First-principles data

[r2SCAN] CaRhInSn (Cmc2_1, no. 36), at 2 GPa: bulk modulus = 86 GPa
[PBEsol] Sr2Pd3ZnGe4 (P-4m2): density of states within about 0.2 eV of the Fermi level = 0.446 states/eV per atom
[Hartree-Fock] Be2Zn5S7 (R3m, no. 160), +3% biaxial strain in the (0001) plane: calculated smallest direct gap = 10.51 eV
[WC] Mg3NbAu4 (P4/mmm): density of states within about 0.2 eV of the Fermi level = 0.417 states/eV per atom
[HSE06+D3(BJ)] VNi2Te6 (C2/m, no. 12): calculated band gap = 0.00 eV
[r2SCAN-L] NbS2 (R-3m, no. 166) (remark: doubtful: it includes the strain energy of another functional's geometry): energy of formation = -1.16 eV per atom [experimental value: NbS2 (phase not stated): formation enthalpy -356 kJ/mol (298.15 K)]
[MACE-MPA-0+D3(BJ) (machine-learned potential)] C4H8I4Sn (P-42_1c, no. 114) (remark: doubtful: it relaxed to a cell whose proportions differ from the given one's by over 8%): volume = 18.4 Å³ per atom [experimental value: volume 19.25 Å³/atom (298 K, diffraction)]
[MS-PBEl] 1T-VTe2 (P-3m1), spins alternating (10-10) planes (remark: doubtful: it includes the strain energy of another functional's geometry): energy relative to the ferromagnetic start = -44.72 meV per V atom